First-principles data

Formula, Space group, System, Theory, Calculated band gap Eg [eV], experiment
zinc aluminum selenide, C2, -, HSEsol, 3.05, "ZnAl2Se4 (I-4): band gap = 3.52 eV (at 13 K, by optical spectroscopy, on a single crystal)"
zinc-blende InP, F-43m, -, HSE06 hybrid DFT, 1.04, band gap = 1.42 eV (Varshni fit to 0 K)
SnZrHfSe6, P3m1, +1% biaxial strain in the (0001) plane, PBE0@PBE, 1.62, -
zinc-blende tin monocarbide, -, -, GW (G0W0 from PBE), 1.13, -
GaScP2O8, P-4, "+2% biaxial strain in the (001) plane, other dimensions held", r2SCAN meta-GGA, 5.64, -
w-boron nitride, P6_3mc, +1% biaxial strain in the (0001) plane, HSEsol, 6.51, "unstrained BN (hexagonal, P63/mmc): band gap = 6.4 eV (approximate)"
CdHfSi2O7, C2, "-2.4% biaxial strain in the (100) plane, other dimensions held", DFT (PBEsol), 3.75, -
AlBN2, Pmm2, at 3 GPa, r2SCAN meta-GGA, 3.29, -
ReSnS4, P-6m2, at 1 GPa, DFT (PBE), 0.00, -
wurtzite cadmium(II) selenide, P6_3mc, -, HSE06@PBE, 1.30, "band gap = 1.74 eV (α, 298 K)"
Hf3ZrN4, P-1, C2/m order with 42% unlike pairs, DFT (PBEsol), 0.00, -
GeSi5N8, Pm, -1.5% biaxial strain in the (001) plane, GLLB-SC, 6.26, -
W3MoO12, Pmm2, -, HSE06@PBE, 2.00, -
Co7Ge4, P-6m2, +1.5% biaxial strain in the (0001) plane, PW91, 0.00, -
Ba4Cu2O3Se3, Cm, on the lattice of Ba4Cu2O3S3, r²SCAN+D4, 0.44, -
Al2InBN4, P3m1, -, DFT-LDA, 1.19, -